DFT results

DFT (r2SCAN) run on orthorhombic BaO2 (Cmce, orthorhombic), fluorine-for-oxygen substitution (site 1 of 2), 1 in 16 finished: unit-cell edge length a = 13.60 Å, b-axis length = 8.174 Å, unit cell dimension c = 7.951 Å, average nearest-neighbor distance at the doped site = 2.542 Å, change in cell volume per atom = 4.104 %
DFT (r2SCAN) run on CaZn (Cmcm) finished: unit-cell edge length a = 4.205 Å, b-axis length = 11.17 Å, unit cell dimension c = 4.451 Å; vs expt.: a = 4.202, b = 11.61, c = 4.442 Å (quoted from ICSD entry 58944, on the paper's own axes)
DFT (r2SCAN) run on tetragonal Ir2Zn2Ga (P4/mbm, tetragonal) finished: unit-cell edge length a = 6.288 Å, unit cell dimension c = 3.867 Å
hybrid DFT (HSE06) run on orthorhombic CN (Pnnm, orthorhombic), boron-for-nitrogen substitution, 1 in 16 finished: unit-cell edge length a = 3.911 Å, b-axis length = 5.297 Å, unit cell dimension c = 2.379 Å, mean distance between the dopant and its 3 nearest neighbours = 1.525 Å, change in cell volume per atom = 1.570 %
DFT (PBEsol) run on tetragonal RbVN2 (I-42d, tetragonal) finished: unit-cell edge length a = 5.738 Å, unit cell dimension c = 8.172 Å, mass density = 4.059 g/cc, nearest-neighbor distance averaged over all atoms = 2.118 Å, average nearest-neighbor distance around Rb (CN = 20) = 3.437 Å
DFT (r2SCAN) run on monoclinic Cu2SnTe3 (Cm, monoclinic), cadmium-for-copper substitution, 1 in 10 finished: unit-cell edge length a = 7.555 Å, b-axis length = 13.08 Å, unit cell dimension c = 4.432 Å, mean distance between the dopant and its 4 nearest neighbours = 2.830 Å, change in cell volume per atom = 2.900 %
DFT (r2SCAN) run on tetragonal Ni5InSe (P4/mmm, tetragonal), sulfur-for-selenium substitution, 1 in 4 finished: unit-cell edge length a = 3.721 Å, unit cell dimension c = 6.467 Å, mean distance between the dopant and its 8 nearest neighbours = 2.247 Å, change in cell volume per atom = -1.495 %
DFT (r2SCAN) run on Rb2MnCl5Br (I4mm) finished: unit-cell edge length a = 7.094 Å, unit cell dimension c = 9.925 Å
DFT (r2SCAN) run on hexagonal ScO (P6_3/mmc, hexagonal) finished: unit-cell edge length a = 3.107 Å, unit cell dimension c = 5.342 Å
DFT (r2SCAN) run on tetragonal Mg2Hf2Ti (I4/mmm, tetragonal), copper-for-magnesium substitution, 1 in 10 finished: unit-cell edge length a = 3.038 Å, unit cell dimension c = 22.38 Å, mean distance between the dopant and its 12 nearest neighbours = 3.072 Å, change in cell volume per atom = -2.705 %
DFT (r2SCAN) run on CaCu2P2 (I4/mmm), As substituting for P, 1 in 18 finished: unit-cell edge length a = 3.994 Å, unit cell dimension c = 9.844 Å, mean distance between the dopant and its 5 nearest neighbours = 2.515 Å, change in cell volume per atom = 1.019 %
DFT (r2SCAN) run on tetragonal Cu3AlTe4 (I-42m, tetragonal) finished: unit-cell edge length a = 5.909 Å, unit cell dimension c = 11.99 Å
r2SCAN+rVV10 run on trigonal TiSn2PtSe8 (P3m1, trigonal), indium-for-tin substitution (site 1 of 2), 1 in 6 finished: unit-cell edge length a = 3.741 Å, unit cell dimension c = 23.50 Å, mean distance between the dopant and its 6 nearest neighbours = 2.722 Å, change in cell volume per atom = -1.670 %
DFT (r2SCAN) run on tetragonal HgGeSb2 (I-42d, tetragonal) finished: unit-cell edge length a = 6.380 Å, unit cell dimension c = 12.39 Å
DFT (PBEsol) run on monoclinic KNbO3 (Pm, monoclinic) finished: unit-cell edge length a = 3.970 Å, b-axis length = 3.969 Å, unit cell dimension c = 4.066 Å; vs expt.: KNbO3 (Pm): a = 4.046 Å (nanostructure, 298 K, diffraction, on the paper's own axes)
DFT (r2SCAN) run on rhombohedral Cd2AlBiO6 (R3, rhombohedral), indium-for-cadmium substitution (site 2 of 2), 1 in 8 finished: unit-cell edge length a = 5.383 Å, unit cell dimension c = 14.86 Å, mean distance between the dopant and its 6 nearest neighbours = 2.223 Å, change in cell volume per atom = 0.060 %
DFT (r2SCAN) run on In3GaP2As2 (Fmm2) finished: unit-cell edge length a = 8.320 Å, b-axis length = 8.349 Å, unit cell dimension c = 11.78 Å
DFT (r2SCAN) run on orthorhombic ScOF (Fddd, orthorhombic), magnesium-for-scandium substitution, 1 in 8 finished: unit-cell edge length a = 6.955 Å, b-axis length = 7.921 Å, unit cell dimension c = 10.04 Å, mean distance between the dopant and its 6 nearest neighbours = 2.079 Å, change in cell volume per atom = -0.637 %
DFT (r2SCAN) run on rhombohedral AgCu6 (R-3, rhombohedral), indium-for-silver substitution, 1 in 4 finished: unit-cell edge length a = 6.875 Å, unit cell dimension c = 6.382 Å, mean distance between the dopant and its 12 nearest neighbours = 2.652 Å, change in cell volume per atom = 1.060 %
DFT (PBEsol) run on CoNiCu (P4/nmm) finished: unit-cell edge length a = 2.472 Å, unit cell dimension c = 10.48 Å, mass density = 9.400 g/cc, nearest-neighbor distance averaged over all atoms = 2.444 Å, minimum interatomic distance = 2.429 Å
DFT (r2SCAN) run on cubic NaCaCrH6 (F-43m, cubic), zinc-for-chromium substitution, 1 in 4 finished: unit-cell edge length a = 7.196 Å, mean distance between the dopant and its 6 nearest neighbours = 1.734 Å, change in cell volume per atom = -1.517 %
DFT (r2SCAN) run on trigonal HgSnS (P3m1, trigonal) finished: unit-cell edge length a = 4.105 Å, mass density = 7.104 g/cc, nearest-neighbor distance averaged over all atoms = 2.856 Å, minimum interatomic distance = 2.700 Å
DFT (PBEsol) run on Ti11NbNi12Ag6 (Amm2) finished: unit-cell edge length a = 8.850 Å, b-axis length = 9.709 Å, unit cell dimension c = 9.698 Å
DFT (r2SCAN) run on Ba2Ti2Fe2As4O (Fmmm) finished: unit-cell edge length a = 5.664 Å, b-axis length = 5.667 Å, unit cell dimension c = 27.08 Å